Computed values

Compound  Symmetry  Case  experiment  Theory  Remark  Result
wolframite-type indium tantalate  -  -  volume = 11.98 Å³/atom (diffraction)  r2SCAN+D3(BJ)-ATM  -  mean atomic volume 12.0 Å3/atom
Na2LiP  P6_3/mmc  -  -  vdW-DF3-opt1  -  mean atomic volume 19.8 Å3/atom
Sn2TiSe4Te2  C2/m  -  -  rVV10  -  unit-cell edge length a 13.49 Å; unit cell dimension b 3.837 Å; unit-cell edge length c 10.21 Å; ρ 5.493 g cm⁻³; mean nearest-neighbour (NN) spacing 2.674 Å; lattice angle β of the conventional cell 101.5 deg
Sr2CaF6  Immm  -  -  r2SCAN  -  ρ 3.987 g cm⁻³; mean nearest-neighbour (NN) spacing 2.410 Å; unit-cell edge length a 4.017 Å; unit cell dimension b 5.687 Å; unit-cell edge length c 12.01 Å; avg. distance from Sr to its 8 NNs 2.490 Å
Al8AsN7  F-43m  -  -  optB86b-vdW  doubtful: it includes the strain energy of another functional's geometry  enthalpy of mixing ΔH_mix from the F-43m end members AlAs and AlN 254.4 meV atom⁻¹
PbMg3TeSSe2  Cm  -  -  MACE-MPA-0 (machine-learned potential)  -  formation energy -0.96 eV atom⁻¹
BeGePAs  I2_12_12_1  -  -  r2SCAN  without LO-TO splitting  top zone-centre optical mode 569 cm-1
InBN2  P-4m2  -  -  MS2  -  conduction-band effective mass 0.16 m0
L21 MnPd2In  -  -  ordered moment = 4.3 μB (cubic, for Mn, 4.2 K)  PBEsol  -  mean density of states in a window of roughly ±0.2 eV centred on E_F 0.474 states/eV per atom; average Fermi velocity 7.042 10⁵ m/s; spin polarization ratio near the Fermi energy -22.24 %; maximum spin magnetic moment on a single atom 3.867 μB
CsK2YNb2O8  P-3m1  -  -  r2SCAN  -  formation energy -2.86 eV atom⁻¹
NaBa2AgBr6  R3  at 2 GPa  -  r2SCAN  -  mean atomic volume 30.3 Å3/atom
NbRu  Pmmn  -  -  r2SCAN+rVV10  -  mean density of states in a window of roughly ±0.4 eV centred on E_F 1.151 states/eV per atom
Cd2Zn2STeSe2  Amm2  -  -  PET-MAD-S 1.6 (machine-learned potential)  -  mean atomic volume 26.2 Å3/atom
VPd  P4/mmm  -  -  optB86b-vdW  -  mean atomic volume 13.8 Å3/atom
K2Li2SrP2  R-3m  -  -  PBEsol  -  Hill-averaged shear modulus G_H 6.82 GPa; E_Hill 16.18 GPa; elastic stiffness c11 49.80 GPa; elastic stiffness c12 4.30 GPa; elastic stiffness c13 3.64 GPa; elastic stiffness c33 3.19 GPa
Sc2SeTe  R3m  -  -  PBEsol  -  Debye temperature from elastic wave velocities 332.0 K